Computed values

tetragonal Ga2SiSe (#122), (110)-oriented surface, 10.0 Å thick layer / HSE06 / ionization potential: 5.39 eV
orthorhombic Mo2CoB2 (#71) / HSE06 / theoretical band gap: 0.00 eV
In2GaAl2As5 (I-4m2), neutral As vacancy (next to 2 Ga and 2 In), 50-atom cell / r²SCAN / mean outward shift of the defect site's first shell of neighbours: -0.220 Å / largest shift of a host atom: 0.570 Å
MgTe (Fm-3m) / vdW-DF-cx / volume: 26.6 Å³ per atom [measured: MgTe (P63mc): volume = 32.42 Å³/atom (diffraction)]
hexagonal Ti10Ga3As3 (#189), neutral Ga antisite on the Ti site (GaTi) (next to 3 As, 3 Ga and 2 Ti), 48-atom host supercell, chemical potentials taken from the elemental phases / r²SCAN / defect formation energy: 1.74 eV
La2NiCuGe2 (P-6m2), (11-20) surface, 4.2 Å film / PBEsol / work function: 3.84 eV
MgNi3 (P63/mmc), (10-10) surface, 8.9 Å film / HSE06 / density of states within about 0.2 eV of the Fermi level: 0.218 states/eV per atom / spin polarisation near the Fermi level: 3.39 % / largest spin moment on one atom: 0.970 μB
Sc3Co2Pd (P4/mmm), (110) surface, 4.4 Å film / PBEsol / net moment: 0.00 μB per atom
MgHfZrZn (P4mm), (110) surface, 10.9 Å film / HISS+SOC (remark: doubtful: it includes the strain energy of another functional's geometry) / surface energy: 1.59 J/m²
hexagonal Mg4Pt2GaGe (#187), (11-20)-oriented surface, 10.9 Å thick layer / HSE06 (remark: doubtful: it includes the strain energy of another functional's geometry) / surface energy: 1.19 J/m²
hexagonal La6In2Sb (#189), (10-10)-oriented surface, 7.5 Å thick layer / r²SCAN / surface energy: 0.93 J/m²
tetragonal Pd2AuZn (#123), Cu substituting for Au (CuAu), 1-in-8 replacement / r²SCAN / substitution energy: 0.21 eV
cubic Hg3S2F2 (#199), O substituting for F (OF), with 6.25% oxygen / PBEsol / theoretical widest gap near the Fermi level: 1.321 eV / theoretical gap between filled and empty levels: 0.000 eV
orthorhombic Mg3Y2Co2 (#65), (100)-oriented surface, 9.3 Å thick layer / HISS / theoretical band gap: 0.00 eV
Na5AuBr3Cl (Cm) / HSE06 / volume: 26.3 Å³ per atom
trigonal Cd5HgSe3Te3 (#156), I substituting for Se (ISe) (site 1 of 3), 1-in-9 replacement / HSE06 (remark: doubtful: it includes the strain energy of another functional's geometry) / substitution energy: 1.06 eV
tetragonal FePtNi2 (#123), neutral Fe-site vacancy (VFe), 32-atom host supercell, chemical potentials taken from the elemental phases / MACE-MPA-0 (machine-learned potential) / defect formation energy: 1.49 eV
monoclinic TiMoSi4 (#12), (001)-oriented surface, 7.1 Å thick layer / r²SCAN / theoretical band gap: 0.00 eV
CdZn4Te5 (Cm) / SevenNet-l3i5 (machine-learned potential) / bulk modulus: 42 GPa
rhombohedral V5Co8 (#166), (10-11)-oriented surface, 7.8 Å thick layer / PBEsol (remark: doubtful: the cells may be in different spin or electronic states, so their differences needn't come from the stated change) / surface energy: 3.11 J/m²
orthorhombic TaNb3Ni4Pt4 (#25) / SevenNet-l3i5 (machine-learned potential) / shear modulus (Hill average): 29.49 GPa / Young's modulus (Hill average): 83.67 GPa / highest zone-centre vibration of the computed cell: 242.5 cm⁻¹ / Poisson's ratio (Hill average): 0.418 / longitudinal speed of sound in a polycrystal: 3.923 km/s / transverse speed of sound in a polycrystal: 1.469 km/s
β-Mg2Si, (111)-oriented surface, 11.0 Å thick layer / PBEsol / electron affinity: 2.89 eV
tetragonal Cs2MgSnTe4 (#121) / PBEsol+D3(BJ) / hole mass (harmonic mean over directions): 0.528 m_e
tetragonal FeCo2Pt3Ni2 (#99) / PBEsol / elastic constant C13: 214.8 GPa / elastic constant C33: 278.9 GPa / elastic constant C44: 126.3 GPa / largest spin moment on one atom: 2.744 μB / Poisson's ratio (Hill average): 0.333 / longitudinal speed of sound in a polycrystal: 4.988 km/s